DFT results

GGA-PBEsol run on In2GaAlO6 (space group R3) finished: volume = 10.6 Å³/atom
GGA-PBEsol run on CdZnTe2 (space group P-4m2) finished: volume = 30.7 Å³/atom
PET-OMat-S (machine-learned potential) run on ZrCd2 (space group I4/mmm) finished: volume = 21.6 Å³/atom
GGA-PBEsol run on TaGeSi (space group C2) finished: volume = 15.1 Å³/atom
GGA-PBE run on In4Ga4As7P (space group Pm) finished: volume = 26.1 Å³/atom
rev-vdW-DF2 run on MoReS4 (space group C2/m) finished: volume = 17.6 Å³/atom
MACE-MPA-0 (machine-learned potential) run on MgCdTe2 (space group R3m) finished: volume = 35.7 Å³/atom
PET-OMAD-S (machine-learned potential) run on Te3Se (space group Im-3m) finished: volume = 28.7 Å³/atom
GGA-PBEsol run on Ca2HfGeO6 (space group Fm-3m) finished: volume = 11.8 Å³/atom
SevenNet-0+D3(BJ) (machine-learned potential) run on Si3GeN4O2 (space group P1) finished: volume = 12.3 Å³/atom
PET-MAD-S 1.6 (machine-learned potential) run on VN (vanadium nitride) (space group Fm-3m) finished: volume = 8.6 Å³/atom [experiment: volume 8.77 Å³/atom (diffraction)]
r²SCAN run on SnSiGe2 (space group P-4m2) finished: volume = 24.8 Å³/atom
r²SCAN run on TiVP4O14 (space group P1) finished: volume = 12.8 Å³/atom
MACE-MPA-0 (machine-learned potential) run on Cu3In2AlO6 (space group C2/m) finished: volume = 13.0 Å³/atom
SevenNet-l3i5 (machine-learned potential) run on pyrite-type palladium diantimonide finished: volume = 23.6 Å³/atom [experiment: volume 22.45 Å³/atom (diffraction)]
DFT-LDA run on La2BiAlO6 (space group R-3) finished: volume = 13.4 Å³/atom
MACE-MPA-0 (machine-learned potential) run on CsKNO8I (space group I-4m2) finished: volume = 20.8 Å³/atom
GGA-PBE run on Na2LiAg2F5 (space group Imm2) finished: volume = 13.5 Å³/atom
GGA-PBEsol run on In5GaAl4P10 (space group Pm) finished: volume = 22.8 Å³/atom
PET-OMAD-S (machine-learned potential) run on M-carbon (C) finished: volume = 5.9 Å³/atom [experiment: C (Fd-3m): volume 5.67 Å³/atom (313 K, diffraction)]
GGA-PBEsol run on NaSbN2 (space group I-42d) finished: volume = 15.5 Å³/atom
PET-MAD-S 1.6 (machine-learned potential) run on InGaTe5 (space group I-4) finished: volume = 34.2 Å³/atom
DFT-LDA run on alpha-cristobalite silica finished: volume = 13.8 Å³/atom [experiment: volume 14.35 Å³/atom (diffraction)]
r²SCAN run on Sc2BC2 (space group Fmmm) finished: volume = 11.9 Å³/atom